First-principles data

massicot (PbO) was studied in r2SCAN+rVV10, where its electron effective mass m* equals 0.33 m_e.
VCrB2 (Amm2) was studied in DFT (r2SCAN), where its maximum first-shell Cr–neighbour separation r_max equals 2.294 Å.
gadolinium iron garnet (Gd3Fe5O12) was studied in PET-OMat-S (machine-learned potential), where its G_VRH equals 66.11 GPa, its Hill-averaged Young's modulus equals 172.0 GPa, its C11 equals 235.8 GPa, its C12 equals 98.23 GPa, its C44 equals 64.39 GPa and its Poisson's ratio (Hill) equals 0.301. In experiments on it, the C11 is 273.1 GPa (garnet, 298 K), the C12 is 125 GPa (ultrasonic velocities) and the C44 is 74.1 GPa (garnet, 298 K).
Ca2Ir3As4 (P4mm) (+0.75% uniaxial strain along [001]) was studied in DFT (LDA) (remark: doubtful), where its DOS within ~0.2 eV of EF equals 0.404 states/eV per atom.
tetragonal KLaZr2O6 (P4/mmm, No. 123) was studied in DFT (r2SCAN), where its ΔEf equals -3.54 eV/atom.
Ga2Al5As2Sb5 (R3m) was studied in TASK, where its calculated smallest valence-to-conduction band gap at the same k-point equals 1.419 eV.
Within MACE-MPA-0 (machine-learned potential), orthorhombic Ca2SO (Pmma, No. 51) is found to have a ΔEf of -2.31 eV/atom.
tetragonal LaMnGe (P4/nmm, No. 129) (uniaxially strained by +2% along [001], zero transverse strain) was studied in hybrid DFT (HSE06), where its magnetic moment equals 1.27 μB/atom.
Within PET-OMat-S (machine-learned potential), cubic Ca2ScAuS6 (Fm-3m, No. 225) is found to have a ΔEf of -0.80 eV/atom.
rhombohedral SnBiAs2 (R3m, No. 160) was studied in DFT (LDA), where its average volume per atom equals 25.2 Å³ per atom.
Within MACE-MPA-0 (machine-learned potential), tetragonal Sr2Pt3AuGa4 (P-4m2, No. 115) (biaxially strained by +2% in the (001) plane) is found to have an energy difference ΔE with respect to the unstrained lattice of 2.660 meV/atom and a ⟨σ∥⟩ (tension positive) of 1.040 GPa.
tetragonal La2MnZnAs2S2 (P-4m2, No. 115) was studied in HSEsol, where its calculated bandgap equals 0.73 eV.
Within DFT (r2SCAN), orthorhombic Gd2Ni8SiGe (Immm, No. 71) is found to have a DOS within ~0.4 eV of EF of 0.612 states/eV per atom, a spin polarisation in the vicinity of the Fermi level of 6.34 % and a largest single-site spin moment (m_max) of 7.074 Bohr magnetons.
monoclinic Pb3SnS4 (C2/c, No. 15) (ε_[001] = -1.5%, uniaxial) was studied in hybrid DFT (HSE06) (remark: doubtful: the cell may not be fully relaxed), where its minimum first-shell coordination distance d_min of Sn equals 2.883 Å and its maximum first-shell Sn–neighbour separation r_max equals 2.968 Å.
monoclinic BaSrBi4O12 (C2/m, No. 12) (biaxially strained by +1.6% in the (001) plane) was studied in DFT (r2SCAN) (remark: doubtful), where its directionally averaged hole effective mass (harmonic mean) equals 4.291 m_e.
Within PBEsol+D3(BJ), C17H22B10 (P-1) (at 1 GPa) (remark: doubtful) is found to have a directionally averaged hole effective mass (harmonic mean) of 3.564 m_e.